We ran DFT-PBEsol on AlB2-type NbB2 (space group P6/mmm) (remark: without LO-TO splitting) and found that its highest phonon wavenumber at q = 0 (without LO–TO splitting) is 806 cm^-1.
We ran DFT (LDA) on Lu3PbC (space group Pm-3m) (remark: without LO-TO splitting) and found that its highest phonon wavenumber at q = 0 (without LO–TO splitting) is 469 cm^-1.
When PbBr2 (space group Fm-3m) is calculated with DFT-PBEsol (remark: without LO-TO splitting), the highest phonon wavenumber at q = 0 (without LO–TO splitting) is 115 cm^-1.
When δ-WC (+3% biaxial strain in the (0001) plane, other dimensions held) is calculated with DFT-PBE (remark: without LO-TO splitting), the highest phonon wavenumber at q = 0 (without LO–TO splitting) is 552 cm^-1.
We ran DFT-PBEsol on CaF2 (space group Fm-3m) (+1.5% biaxial strain in the (001) plane) (remark: without LO-TO splitting) and found that its highest phonon wavenumber at q = 0 (without LO–TO splitting) is 321 cm^-1. When unstrained CaF2 (fluorite, Fm-3m) is measured, the highest zone-centre phonon is 323 cm⁻¹ (single crystal, 300 K, Raman spectroscopy).
When CaRh2Ge2 (space group I4/mmm) is calculated with DFT-PBEsol (remark: without LO-TO splitting), the highest phonon wavenumber at q = 0 (without LO–TO splitting) is 271 cm^-1.
When antifluorite Mg2Sn (space group Fm-3m) is calculated with DFT (r2SCAN) (remark: without LO-TO splitting), the highest phonon wavenumber at q = 0 (without LO–TO splitting) is 225 cm^-1. As measured, it has a highest zone-centre phonon of 221 cm⁻¹ (antifluorite, ceramic, 300 K, Raman spectroscopy).
When cristobalite-like BPO4 (at 4.5 GPa) is calculated with DFT-PBEsol (remark: without LO-TO splitting), the highest phonon wavenumber at q = 0 (without LO–TO splitting) is 1089 cm^-1.
We ran DFT (r2SCAN) on ZrMoN2 (space group P-6m2) (remark: without LO-TO splitting) and found that its highest phonon wavenumber at q = 0 (without LO–TO splitting) is 598 cm^-1.
When ScInN2 (space group R-3m) is calculated with MACE-MPA-0 (machine-learned potential) (remark: without LO-TO splitting), the highest phonon wavenumber at q = 0 (without LO–TO splitting) is 495 cm^-1.
When TaNbC2 (space group R-3m) is calculated with DFT-PBEsol (remark: without LO-TO splitting), the highest phonon wavenumber at q = 0 (without LO–TO splitting) is 675 cm^-1.
We ran DFT-PBE on NaTl-type LiGa (-3% biaxial strain in the (001) plane, other dimensions held) (remark: without LO-TO splitting) and found that its highest phonon wavenumber at q = 0 (without LO–TO splitting) is 373 cm^-1.